compound  symmetry  system  functional  result  experiment
trigonal ordered Hg₀.₅Zn₀.₅S(11-20) surface  P3m1  slab thickness = 3.9 Å  HSE06@PBE  electron affinity 3.56 eV  -
PtS2  P-3m1  sheet, 5 layers  LDA (VWN)  calculated band gap 0.21 eV  PtS2 (1T layered, P-3m1): band gap 1.03 eV (few layers, film, 3.8 nm, 77 K, STS)